Simulation summary

Ca2 O3 Pd1 [Immm] by PBEsol -> isotropic shear modulus μ (Hill approximation) 65.46 GPa, VRH-averaged elastic modulus E 167.0 GPa, ν_VRH 0.275, longitudinal wave speed cL in a polycrystal 6.486 km/s, polycrystalline transverse sound velocity 3.611 km/s, Debye temperature from elastic wave velocities 510.0 K
Hg1 Mg2 S3 [P3m1] by HSE06@PBE -> calculated band-gap energy 2.10 eV
A-type Y2O3 [P-3m1] by PET-OMAD-S (machine-learned potential) (remark: without LO-TO splitting) -> ω_max(Γ) 498 cm^-1; vs lab value: Y2O3 (Ia-3): highest zone-centre phonon 592 cm⁻¹ (powder, Raman)
rocksalt SrS [Fm-3m], pressure: 3 GPa by PBEsol (remark: without LO-TO splitting) -> ω_max(Γ) 206 cm^-1; vs lab value: SrS (NaCl type, Fm-3m) at ambient pressure: zone-centre TO phonon 194 cm⁻¹
zinc-blende InP [F-43m], +2% uniaxial strain along [111], other dimensions held by GFN1-xTB (tight binding) (remark: without LO-TO splitting) -> ω_max(Γ) 323 cm^-1; vs lab value: unstrained InP (zinc blende, F-43m): highest zone-centre phonon 302 cm⁻¹ (confocal micro-Raman)
VNb3N4 [P-6m2] by PBEsol -> atomic volume 10.1 Å^3/atom
perovskite Ti3AlC by PET-OMAD-S (machine-learned potential) (remark: without LO-TO splitting) -> ω_max(Γ) 711 cm^-1
B6 Nb2 Ta1 [R-3m] by PBE -> polycrystalline transverse sound velocity 4.925 km/s, Debye temperature from elastic wave velocities 772.7 K
cubic Mg2Sn, (001)-plane biaxial strain: -1.5% by r²SCAN -> strain-induced change in total energy 3.691 meV atom⁻¹, average in-plane stress (tensile positive) -1.556 GPa
face-centered cubic Au, pressure: 2 GPa by r²SCAN -> calculated band-gap energy 0.00 eV; vs lab value: Au (Fm-3m) at ambient pressure: band gap 0 eV (a metal, no gap)
ordered In0.5Al0.5Sb [P-4m2] by PET-OMAD-S (machine-learned potential) -> atomic volume 31.7 Å^3/atom
VTaNb2C4 [I-4m2], on the lattice of HfTaNb2C4 by PBEsol -> nearest-neighbor distance averaged over all atoms 2.220 Å, mean distance between the vanadium site and the 6 closest atoms 2.229 Å
cubic Ca3PCl3, (001)-plane biaxial strain: -1.5% by PBEsol -> atomic volume 24.8 Å^3/atom; vs lab value: unstrained Ca3PCl3 (Pm-3m): volume 26.22 Å³/atom (diffraction)
ordered Ga0.25Al0.75N [P3m1] by PBE -> me* 0.27 m_e
F1 I3 Rb4 [Pm-3m] by LDA -> atomic volume 41.4 Å^3/atom
Ga1 Li1 O2 [I41/amd] by PBEsol (remark: without LO-TO splitting) -> ω_max(Γ) 573 cm^-1